- Al1 As1 B1 N1 [P-6m2]: DFT (PBEsol) calculated band gap 0.00 eV
- CaZn3S3Se [P3m1]: HSEsol calculated band gap 2.74 eV
- lead zirconate [P4mm], +1.5% biaxial strain parallel to (001), zero out-of-plane strain: HSE06@PBE calculated band gap 3.15 eV
- B2 PtMn: WC (remark: not the ground state) calculated band gap 0.00 eV; vs lab value: PtMn (P4/mmm): band gap = 0 eV (metallic, no gap)
- nickel trialuminide [R-3m], -0.75% biaxial strain parallel to (0001): DFT (PBEsol) calculated band gap 0.00 eV; vs lab value: unstrained NiAl3 (Pnma): band gap = 0 eV (metallic, no gap)
- Cl6 K1 Te1 Tl1 [P4₂/mmc]: DFT (PBE) calculated band gap 2.24 eV
- Mg3 O5 Zn2 [R-3m], -1.5% biaxial strain parallel to (0001): DFT (r2SCAN) calculated band gap 2.97 eV
- Hf2 K1 O6 Sc1 [Amm2]: HSEsol calculated band gap 5.09 eV
- As2 O6 Pb1 [P-31m]: HSE06@PBE calculated band gap 3.40 eV
- Si [P43212]: DFT (PBE) calculated band gap 1.10 eV; vs lab value: Si (Fd-3m): band gap = 1.17 eV (0 K)
- C4 Pb1 Si3 [Cm], in the SnSi₃C₄ lattice: DFT (r2SCAN) calculated band gap 1.94 eV
- chalcopyrite zinc germanium arsenide, +4.5% biaxial strain parallel to (001), zero out-of-plane strain: DFT (r2SCAN) calculated band gap 0.00 eV; vs lab value: unstrained ZnGeAs2 (chalcopyrite, I-42d): band gap = 1.15 eV (at Γ)
- 1T-hafnium diselenide, +3% biaxial strain parallel to (0001), zero out-of-plane strain: HSE06@PBE calculated band gap 1.24 eV; vs lab value: unstrained HfSe2 (P-3m1): band gap = 1.1 eV
- Al6 Mo1 Nb1 [Cmmm]: WC+SOC calculated band gap 0.00 eV
- As1 Nb1 P1 Ta1 [Imm2], +1.5% biaxial strain parallel to (001): DFT (PBE) calculated band gap 0.00 eV
- hexagonal copper(II) selenide, at p = 9 GPa: DFT (PBEsol) calculated band gap 0.00 eV